{"compound": "AgAl", "space_group": "Fd-3m", "method": "DFT-LDA", "V/N [Å3/atom]": 16, "lab value": "AgAl (R-3m): volume = 17.18 Å³/atom (diffraction)"}
{"compound": "Cd₄ZnSeTe₄", "space_group": "R3m", "method": "vdW-DF3-opt2", "remark": "doubtful: it includes the strain energy of another functional's geometry", "formation energy from the elements [eV per atom]": -0.4}
{"compound": "InAlSe₃", "system": "As_{Se} defect (next to 3 Al) in a sheet, 4.76% As", "method": "DFT (PBEsol)", "remark": "doubtful: the moment doesn't fit the electron count, so bands are partly filled on this k-mesh", "calculated largest energy gap near the Fermi level [eV]": 1.480, "calculated energy of the lowest unoccupied state relative to the highest occupied state [eV]": 0.000}
{"compound": "In₃Ga₂AsSb₄", "space_group": "P1", "system": "Si_{In} defect (next to 1 As and 3 Sb), 1 in 9", "method": "optB88-vdW", "calculated energy of the lowest unoccupied state relative to the highest occupied state [eV]": 0.000}